Computed values

Task: estimate the DFT (PBE) result for Y2Sc3N5 (Immm) (remark: without LO-TO splitting).
Answer: maximum zone-center phonon frequency (no LO-TO splitting) 611 cm⁻¹

Task: estimate the MACE-MPA-0 (machine-learned potential) result for RuNiSi4 (P4/mmm) (remark: doubtful: it relaxed to a cell whose proportions differ from the given one's by over 8%; without LO-TO splitting).
Answer: maximum zone-center phonon frequency (no LO-TO splitting) 394 cm⁻¹

Q: What does DFT (PBEsol) give for Te8S (C2) (remark: without LO-TO splitting)?
A: The maximum zone-center phonon frequency (no LO-TO splitting) is 230 cm⁻¹.

Q: What does MACE-MPA-0+D3(BJ) (machine-learned potential) give for MgZn5O6 (P31m) (remark: without LO-TO splitting)?
A: The maximum zone-center phonon frequency (no LO-TO splitting) is 525 cm⁻¹.

Q: What does PET-OMat-S (machine-learned potential) give for ordered GeTe0.5Se0.5 (R3m) (remark: without LO-TO splitting)?
A: The maximum zone-center phonon frequency (no LO-TO splitting) is 206 cm⁻¹.

Q: What does DFT (PBEsol) give for Pt2Bi3Sb (R-3) (remark: without LO-TO splitting)?
A: The maximum zone-center phonon frequency (no LO-TO splitting) is 157 cm⁻¹.

Task: estimate the PET-OMat-S (machine-learned potential) result for ordered W0.5Mo0.5N (P6_3/mmc) (remark: without LO-TO splitting).
Answer: maximum zone-center phonon frequency (no LO-TO splitting) 631 cm⁻¹

Task: estimate the PET-MAD-S 1.6 (machine-learned potential) result for TiPdSi2 (Pmn2_1) (remark: without LO-TO splitting).
Answer: maximum zone-center phonon frequency (no LO-TO splitting) 379 cm⁻¹

Task: estimate the PET-OMAD-S (machine-learned potential) result for GeSi4C (P3m1) (remark: without LO-TO splitting).
Answer: maximum zone-center phonon frequency (no LO-TO splitting) 644 cm⁻¹

Q: What does DFT (PBE) give for FeNi2 (I4/mmm) (remark: without LO-TO splitting)?
A: The maximum zone-center phonon frequency (no LO-TO splitting) is 279 cm⁻¹.

Experiment gives YTaO4 (C2/c) a highest zone-centre phonon of 825 cm⁻¹ (powder, Raman at room temperature).
Task: estimate the MACE-MPA-0+D3(BJ) (machine-learned potential) result for YTaO4 (P2_1/c) (remark: without LO-TO splitting).
Answer: maximum zone-center phonon frequency (no LO-TO splitting) 846 cm⁻¹

Task: estimate the PET-OMat-S (machine-learned potential) result for ordered Ga0.5Al0.5As0.5Sb0.5 (P3m1) (remark: without LO-TO splitting).
Answer: maximum zone-center phonon frequency (no LO-TO splitting) 312 cm⁻¹